Sr₂ZrTiO₆ (C2/m) | rMS-RPBEl | E_f: -3.09 eV/atom
SrPtWO₆ (P312) | r2SCAN meta-GGA | V/N: 14.1 Å3/atom
MgSO₄ (I4₁/amd) | HSE06 hybrid DFT | calculated minimum direct band gap: 8.034 eV
CsPbCO₃F (P6̄m2), under biaxial strain of +1.5% in the (0001) plane | DFT-LDA (remark: without LO-TO splitting) | highest-frequency Γ mode without LO–TO splitting: 1440 cm⁻¹ [observed: unstrained CsPbCO3F (P-6m2): highest zone-centre phonon = 1407 cm⁻¹ (vibrational spectroscopy)]
WMoS4 (R3m) | GFN1-xTB (tight binding) (remark: doubtful: it relaxed to a cell whose proportions differ from the given one's by over 8%; without LO-TO splitting) | highest-frequency Γ mode without LO–TO splitting: 443 cm⁻¹
Ag₂Ga₂S₃Se (C2) | HSE06 hybrid DFT | V/N: 22.6 Å3/atom
BaScMg (Imma) | LAK | V/N: 36.2 Å3/atom
luzonite Cu₃AsS₄ | r2SCAN meta-GGA | near-Fermi-level density of states (DOS, window half-width ≈ 0.2 eV): 0.077 states/eV per atom
HgZnSSe (P3m1), under biaxial strain of +1% in the (0001) plane | AM05 | strain energy: 1.308 meV/atom | average in-plane stress (tensile positive): 0.901 GPa
Al6Si5 (R-3c) | DFT-LDA | orientationally averaged effective hole mass (harmonic average): 0.340 m_e
B1 CdS, under biaxial strain of -1% in the (110) plane | GGA-PBEsol | strain energy: 2.011 meV/atom | average in-plane stress (tensile positive): -1.435 GPa
Ga₃ScO₆ (R3̄) | GGA-PBEsol | bulk modulus K: 185 GPa
CuMn₂InTe₄ (I4̄2m) | MACE-MPA-0+D3(BJ) (machine-learned potential) | shear modulus (VRH average): 13.57 GPa | VRH-averaged elastic modulus E: 36.84 GPa | Voigt-Reuss-Hill Poisson ratio ν_VRH: 0.357 | longitudinal wave velocity of the polycrystalline aggregate: 3.348 km/s | shear sound speed (polycrystalline): 1.577 km/s | Debye temperature (elastic): 169.3 K
Mn₂P (P4/nmm) | PET-OMat-S (machine-learned potential) (remark: not the ground state) | elastic constant C44: 57.22 GPa | Voigt-Reuss-Hill Poisson ratio ν_VRH: 0.200
Ta₂NbN₃ (P6̄2c) | PET-OMat-S (machine-learned potential) | lowest zone-centre optic mode frequency (negative when imaginary): 155.8 cm⁻¹
Ti₂SiSn (I4̄m2), using the Ti₂AlSn cell parameters | PET-OMat-S (machine-learned potential) (remark: without LO-TO splitting) | highest-frequency Γ mode without LO–TO splitting: 270 cm⁻¹
Li2PdAl (F-43m) | HSE06 hybrid DFT | V/N: 14.0 Å3/atom [observed: volume = 13.72 Å³/atom (diffraction)]
Ag₂SnGeBr₆ (R3), -4.5% strain along the [0001] axis, no transverse cell relaxation | GGA-PBEsol | strain energy: 6.725 meV/atom | σ (uniaxial, tension positive): -1.805 GPa
AuGeBi (P3m1) | r2SCAN meta-GGA | E_f: 0.13 eV/atom
NbTiSi (I4/mmm) | GGA-PBEsol | near-Fermi-level density of states (DOS, window half-width ≈ 0.2 eV): 0.657 states/eV per atom | shear modulus (VRH average): 88.65 GPa | VRH-averaged elastic modulus E: 227.6 GPa | elastic constant C11: 244.4 GPa | elastic constant C12: 160.1 GPa | elastic constant C13: 106.4 GPa
LaFClI (R3m), +1.5% biaxial strain in the (0001) plane, other dimensions held | TPSSh | calculated band-gap energy: 4.09 eV
In₄SnO₈ (C2/m) | r2SCAN meta-GGA | lowest zone-centre optic mode frequency (negative when imaginary): 63.95 cm⁻¹ | orientationally averaged electronic relative permittivity εr,∞: 4.043 | long-wavelength index of refraction (isotropic average): 2.011
BaTiNb₂O₈ (P3̄m1) | vdW-DF3-opt2 | calculated minimum direct band gap: 2.978 eV
CrSnO2 (P63/mmc), +0.75% biaxial strain in the (11-20) plane | optB88-vdW+U | near-Fermi-level density of states (DOS, window half-width ≈ 0.2 eV): 0.103 states/eV per atom | spin polarisation in the vicinity of the Fermi level: 1.28 % | max. atomic spin moment ms: 3.029 μ_B